First-principles data

GFN1-xTB (tight binding) gives W3MoS4Se4 (P3m1, No. 156) (-2.4% [1-100] uniaxial strain) a harmonic mean of the directional hole effective masses of 1.559 m_e. DFT (PBE) predicts that GaAsP2Se6 (P21, No. 4) (+2% biaxial strain in (100), no Poisson relaxation) has a theoretical bandgap energy of 0.58 eV. DFT (PBE) gives CaZn2P2 (P-3m1, No. 164) (remark: without LO-TO splitting) a highest-frequency Γ mode without LO–TO splitting of 303 cm⁻¹. MACE-MPA-0 (machine-learned potential) gives TiLuSc2O6 (R32, No. 155) a cell volume per atom of 12.0 Å^3/atom. DFT (PBEsol) predicts that TlNaI2 (P4/mmm, No. 123) (same cell size and shape as TlInI2) has a theoretical lowest direct band-gap energy E_dir of 2.374 eV. DFT (PBEsol) predicts that TiNi3Al8 (C222) has an electronic DOS in a window of about ±0.4 eV centered on the Fermi energy of 0.537 states/eV per atom. PET-OMat-S (machine-learned potential) predicts that TiCu (R-3m, No. 166) has an elastic constant C11 of 134.7 GPa, an elastic constant C12 of 87.73 GPa, an elastic constant C13 of 88.41 GPa, an elastic constant C33 of 214.8 GPa and an elastic constant C44 of 35.40 GPa. r²SCAN+D4 gives SrBiO2I (Cmcm, No. 63) a cell volume per atom of 23.0 Å^3/atom. In the lab, it shows a volume of 22.80 Å³/atom (diffraction). r2SCAN meta-GGA gives Ge (Cmcm, No. 63) a theoretical bandgap energy of 0.43 eV. r2SCAN meta-GGA predicts that Ba2SrHf3O9 (Cmmm, No. 65) (at 5 gigapascals) has a theoretical bandgap energy of 4.27 eV. DFT (PBE) predicts that PtPdSi2 (Pmc21, No. 26) (+1.2% equibiaxial strain in (010)) has an electronic DOS in a window of about ±0.2 eV centered on the Fermi energy of 0.248 states/eV per atom. DFT-LDA gives a two-dimensional (2D) nanosheet of GaS a lowest optical-branch frequency at the BZ center (negative for an imaginary mode) of 68.64 cm⁻¹. PBE+D3(BJ) predicts that Ti4S7Se (Pm, No. 6) has an electronic DOS in a window of about ±0.4 eV centered on the Fermi energy of 0.235 states/eV per atom. MACE-MPA-0 (machine-learned potential) gives BiAlO3 (R3m, No. 160) (-2.4% equibiaxial strain in (0001)) a cell volume per atom of 11.3 Å^3/atom. DFT (PBEsol) gives Cs2Pb2Br3I3 (Cmmm) (+0.75% biaxial strain in the (010) plane) a lattice parameter a of 12.30 Å, a b lattice parameter of 12.58 Å, a lattice parameter c of 5.879 Å, a crystallographic density Dx of 4.749 g/cc, an average nearest-neighbor distance of 3.174 Å and a shortest center-to-vertex distance in the Br coordination polyhedron of 2.962 Å. DFT (PBE) predicts that a sheet of Sb2Se3 has an ionization potential (IP) of 5.49 eV. SevenNet-0 (machine-learned potential) predicts that TiIr3Si3Ge (Pm) (remark: doubtful: it relaxed to a cell whose proportions differ from the given one's by over 8%) has a lowest optical-branch frequency at the BZ center (negative for an imaginary mode) of 70.22 cm⁻¹. r2SCAN meta-GGA gives W2Mo5 (C2/m, No. 12) (-1.5% [001] uniaxial strain) an electronic DOS in a window of about ±0.2 eV centered on the Fermi energy of 0.511 states/eV per atom. HSE06@PBE predicts that double perovskite Sr2InTaO6 has a theoretical lowest direct band-gap energy E_dir of 6.125 eV. As measured, it has a band gap of 3.84 eV (powder, diffuse reflectance). SevenNet-l3i5 (machine-learned potential) gives Sn2Zn3O5 (Imm2, No. 44) a compression modulus of 73 GPa. DFT (PBEsol) gives Pb4Mg4S7Se (Cm, No. 8) (-1% equibiaxial strain in (100)) a cell volume per atom of 26.6 Å^3/atom. DFT (PBE) predicts that Pb2HfRuO6 (P4/mmm, No. 123) (at 3 gigapascals) has a total magnetic moment per atom of 0.17 μB/atom. DFT (PBEsol) predicts that CdZnNb2Se7 (C2, No. 5) has a theoretical lowest direct band-gap energy E_dir of 0.363 eV. DFT (PBEsol) predicts that rock-salt BaO (Fm-3m, No. 225) (remark: without LO-TO splitting) has a highest-frequency Γ mode without LO–TO splitting of 96 cm⁻¹. As measured, it has a highest zone-centre phonon of 146 cm⁻¹ (infrared TO mode). DFT (PBEsol) predicts that YPt2SnP (P4/nmm, No. 129) has an electronic DOS in a window of about ±0.2 eV centered on the Fermi energy of 0.427 states/eV per atom. DFT-LDA gives MoTi2Se6 (C2/m, No. 12) (remark: doubtful: it includes the strain energy of another functional's geometry) an E_f of -0.90 eV atom⁻¹. DFT (PBEsol) gives Ti2CN (P-3m1, No. 164) (remark: doubtful: it includes the strain energy of another functional's geometry) an E_f of -1.42 eV atom⁻¹. HSE06 hybrid DFT gives BaSrAsCl (P4/mmm, No. 123) a theoretical lowest direct band-gap energy E_dir of 0.165 eV. r2SCAN meta-GGA predicts that V2In3MnO9 (Ama2, No. 40) has a theoretical gap between occupied and unoccupied bands at the sampled k-points (may overestimate the band gap, reported as 0 below 0.1 eV) of 0.17 eV. r2SCAN meta-GGA gives double perovskite La2CrFeO6 (R-3, No. 148) (remark: doubtful: it includes the strain energy of another functional's geometry) an E_f of -3.01 eV atom⁻¹. Stillinger-Weber (force field) predicts that Zn3SeTe2 (P3m1, No. 156) (remark: without LO-TO splitting) has a highest-frequency Γ mode without LO–TO splitting of 315 cm⁻¹. DFT (PBEsol) gives RbKO (P4/nmm) a lowest optical-branch frequency at the BZ center (negative for an imaginary mode) of -47.28 cm⁻¹.